Calculated properties

Sc2C (space group P-3m1) / DFT (LDA) (remark: without LO-TO splitting) / highest zone-center phonon 488 cm⁻¹
cubic NiIn4 (space group Pm-3m) / DFT (PBEsol) (remark: without LO-TO splitting) / highest zone-center phonon 283 cm⁻¹
monoclinic Sr6Bi3IBr2 (space group C2/m), +4.5% biaxial strain in the (001) plane, other dimensions held / DFT (r2SCAN) / energy relative to the unstrained cell 28.09 meV/atom / mean in-plane stress, positive in tension 2.335 GPa
cubic CrVCoSi (space group F-43m) / r²SCAN-L / volume 11.3 Å³ per atom
tetragonal Ga2AlPAs2 (space group I-4m2), +0.8% biaxial strain in the (001) plane / DD-r²SCANH / computed smallest direct gap 2.107 eV
tetragonal ordered Sn0.75Si0.25O2 (space group P-4m2), at 2.5 GPa / r²SCAN+SOC / volume 12.2 Å³ per atom
triclinic MnSc2S2Se2 (space group P1) / PBEsol+SOC / computed band gap 1.45 eV
orthorhombic strontium disilicide (SrSi2) (space group Pnma) / DFT (LDA) (remark: doubtful: it includes the strain energy of another functional's geometry) / formation energy -0.35 eV per atom; vs lab value: SrSi2 (I41/amd): formation enthalpy = -120.9 kJ/mol (298 K, Knudsen effusion mass spectrometry and weight loss)
LiAgO2 (space group C2/m) / PBEsol+D3 / computed band gap 0.31 eV
rhombohedral ordered HgSe0.75Te0.25 (space group R3m) / DFT (LDA) / lowest optical phonon at the zone centre (negative if imaginary) 17.13 cm⁻¹
tetragonal Hf2Ge (space group I4/mcm), +4.5% uniaxial strain along [100] / optB88-vdW (remark: doubtful) / density of states within about 0.2 eV of the Fermi level 0.372 states/eV per atom
rhombohedral SrMgC2O6 (space group R-3), -1% biaxial strain in the (0001) plane / r²SCAN+D3(BJ) / volume 11.2 Å³ per atom
tetragonal ordered Rb0.5K1.5S (space group P-4m2) / DFT (r2SCAN) / lowest optical phonon at the zone centre (negative if imaginary) 67.44 cm⁻¹
tetragonal Rb2HfIBr5 (space group I4mm), +0.75% shear strain between [110] and [001] / DFT (r2SCAN) (remark: without LO-TO splitting) / highest zone-center phonon 200 cm⁻¹
tetragonal MgZr2Rh3 (space group P4/mmm), on the lattice of MgTi2Rh3 / hybrid DFT (HSE06) / density of states within about 0.2 eV of the Fermi level 0.469 states/eV per atom
trigonal Hf3C2N (space group P-3m1), +5.4% shear strain between [0001] and [1-100] / DFT (r2SCAN) / mean distance to the nearest neighbour 2.237 Å / shortest distance from N to its first shell of neighbours 2.237 Å / longest distance from N to its first shell of neighbours 2.375 Å
tetragonal Cs2CaCl4 (space group I4/mmm) / DFT (PBEsol) / volume 34.5 Å³ per atom
AgPbAsO4 (space group P-1) / DD-RSH-CAM / computed smallest direct gap 4.793 eV
BaPtAu4 (space group Cmmm) / hybrid DFT (HSE06) / density of states within about 0.4 eV of the Fermi level 0.259 states/eV per atom / shear modulus (Hill average) 38.10 GPa / Young's modulus (Hill average) 101.6 GPa / highest zone-centre vibration of the computed cell 167.8 cm⁻¹ / energy of mixing from BaPt5 and BaAu5 in the P6/mmm structure -46.83 meV/atom / Poisson's ratio (Hill average) 0.333
orthorhombic ScNiRh2B2 (space group Cccm) / DFT (r2SCAN) / density 7.717 g/cm³ / mean distance to the nearest neighbour 2.276 Å / lattice constant a 5.061 Å / lattice constant b 9.104 Å / lattice constant c 6.185 Å / mean distance from Rh to its 4 nearest neighbours 2.157 Å
tetragonal BaSrZr2O6 (space group I-42m) / DFT (r2SCAN) (remark: doubtful: the cell and its end members may not have kept one structure) / energy of mixing from BaZrO3 and SrZrO3 in the I4/mcm structure 8.558 meV/atom
tetragonal MgMo2Rh3 (space group P4/mmm) / hybrid DFT (HSE06) / formation energy -0.33 eV per atom
tetragonal Sr2OTe (space group P4/nmm) / SCAN (remark: doubtful: it includes the strain energy of another functional's geometry) / formation energy -2.50 eV per atom
rhombohedral ordered In0.625Al0.375P (space group R3m) / PET-MAD-S 1.6 (machine-learned potential) / volume 23.7 Å³ per atom
monoclinic Ge4Sn2S4TeSe (space group Cm), -0.5% biaxial strain in the (001) plane / PET-MAD-S 1.6 (machine-learned potential) (remark: doubtful: it relaxed to a cell whose proportions differ from the given one's by over 8%) / energy relative to the unstrained cell 0.230 meV/atom / mean in-plane stress, positive in tension -0.246 GPa
rhombohedral VNbMoP3 (space group R3) / DFT (r2SCAN) / lattice constant a 5.618 Å / lattice constant c 9.623 Å / density 6.301 g/cm³ / mean distance to the nearest neighbour 2.445 Å / shortest distance from Nb to its first shell of neighbours 2.471 Å / longest distance from Nb to its first shell of neighbours 2.494 Å
ScNi2Si2 (space group I4/mmm) / DFT (PBEsol) / lattice constant a 3.776 Å / lattice constant c 9.516 Å / density 5.348 g/cm³ / mean distance to the nearest neighbour 2.382 Å; vs lab value: a = 3.806, c = 9.579 Å (tetragonal)
Hf2W2CN2 (space group Imm2) / r²SCAN+SOC / density of states within about 0.2 eV of the Fermi level 0.436 states/eV per atom
NbRuMo2 (space group P4/mmm) / DFT (PBEsol) / volume 15.3 Å³ per atom
rhombohedral SrPbTe2 (space group R-3m) / B3LYP / computed band gap 2.59 eV
tetragonal V2W (space group I4/mmm) / PET-OMat-S (machine-learned potential) (remark: without LO-TO splitting) / highest zone-center phonon 265 cm⁻¹
infinite-layer SrCuO2 (space group P4/mmm) / AM05 / density of states within about 0.2 eV of the Fermi level 0.183 states/eV per atom / mean Fermi velocity 6.601 10⁵ m/s